DFT results

* Pb2MgReO6 in Fm-3m: PET-OMat-S (machine-learned potential) volume 13.0 Å³/atom
* InSnCrCl<sub>6</sub> in #143, sheared by +3% between the [1-100] and [11-20] axes: r²SCAN+rVV10 mean distance to the nearest neighbour 2.468 Å, shortest distance from Sn to its first shell of neighbours 2.681 Å, longest distance from Sn to its first shell of neighbours 3.179 Å
* Mn3HgS4 in Pmm2: PET-OMat-S (machine-learned potential) (remark: not the ground state; without LO-TO splitting) highest zone-center phonon 291 cm-1
* Ta<sub>2</sub>Cr<sub>2</sub>AlC<sub>3</sub> in #194: r²SCAN magnetic moment 0.37 μB/atom
* La<sub>3</sub>Pd<sub>2</sub>O<sub>7</sub> in #139: r²SCAN+rVV10 volume 13.7 Å³/atom
* Ag<sub>2</sub>TeCl<sub>6</sub> in #146, ordered, space group R3, 33% unlike pairs: r²SCAN+D3(BJ) (remark: doubtful: a label or description may not fit the structure that was computed) energy relative to the R-3 order with 67% unlike pairs 45.06 meV/atom
* YScN<sub>2</sub> in #5, (010) plane strained biaxially by +2%: r²SCAN volume 13.5 Å³/atom
* PtNi in #166, ferromagnetically ordered: RPA@PBEsol (remark: doubtful: it includes the strain energy of another functional's geometry) formation energy -0.09 eV/atom [measured: PtNi (P4/mmm): formation enthalpy = -19 kJ/mol (298 K, calorimetry)]
* AuAgCo2In2 in P3m1: OFR2 density of states within about 0.2 eV of the Fermi level 0.765 states/eV per atom, spin polarisation near the Fermi level -53.48 %, largest spin moment on one atom 1.550 μB
* Ag<sub>4</sub>Mg<sub>5</sub>Tl in #123: r²SCAN lattice constant a 3.290 Å, lattice constant c 17.69 Å, density 6.568 g/cm³, mean distance to the nearest neighbour 2.890 Å, shortest distance from Mg to its first shell of neighbours 2.850 Å, longest distance from Mg to its first shell of neighbours 3.314 Å
* body-centered cubic vanadium metal, (111) plane strained biaxially by -2%: TM calculated band gap 0.00 eV [measured: unstrained V (Im-3m): band gap = 0 eV (a metal, no gap)]
* C2H6Hg in P21/c: r²SCAN+D3(BJ) (remark: doubtful) electron effective mass 1.19 m_e
* Cs<sub>3</sub>K<sub>2</sub>AgSb<sub>2</sub> in #166, (10-10) plane strained biaxially by -2.4%: HSE electron effective mass 0.20 m_e
* vanadium oxide dichloride (VOCl<sub>2</sub>) in #12: DFT-LDA (remark: doubtful: it includes the strain energy of another functional's geometry) formation energy -1.97 eV/atom [measured: VOCl2 (Immm): formation enthalpy = -165 kcal/mol, or -1.79 eV/atom (298 K)]
* Sr3CaO in Pm-3m: vdW-DF2 Poisson's ratio (Hill average) 0.312
* BaPdAs in #187: r²SCAN formation energy -1.08 eV/atom